Computed values

Formula	Symmetry	Theory	Remark	Longitudinal speed of sound in a polycrystal [km/s]	Transverse speed of sound in a polycrystal [km/s]	Elastic Debye temperature [K]	lab value
A15 V3Pd	Pm-3n	PET-OMat-S (machine-learned potential)	-	5.995	3.025	420.5	-
NbRh$_4$Al	F$\bar{4}$3m	PET-OMat-S (machine-learned potential)	-	5.706	2.747	368.4	-
MnFeRhGe	F$\bar{4}$3m	PET-OMat-S (machine-learned potential)	-	5.439	2.796	398.5	-
IrFeZn$_6$	Pmm2	r2SCAN	not the ground state	4.561	2.345	328.6	-
Ba$_2$FeBiO$_6$	Fm$\bar{3}$m	MACE-MPA-0 (machine-learned potential)	not the ground state	5.292	2.979	401.9	-
Cs$_2$NaInBr$_6$	Fm$\bar{3}$m	PET-MAD-S 1.6+D3(BJ) (machine-learned potential)	-	2.893	1.663	170.2	-
BaSrAgBi	F$\bar{4}$3m	AM05	-	3.050	1.792	182.3	-
VRu2Zn	Fm-3m	MACE-MPA-0 (machine-learned potential)	-	6.035	3.071	428.8	-
Lu4P3Bi	Pm-3m	SOGGA11	-	4.179	2.512	285.9	-
FeNi$_3$Ag	Cmcm	PBEsol	-	5.547	2.814	411.9	-
rock-salt TaC	Fm$\bar{3}$m	PET-OMAD-S (machine-learned potential)	-	5.934	3.267	488.4	Debye temperature 590 K (rock salt, powder, calorimetric, specific heat)
MoIr$_3$Mn$_2$	C2/m	PBEsol	not the ground state	5.248	3.095	430.5	-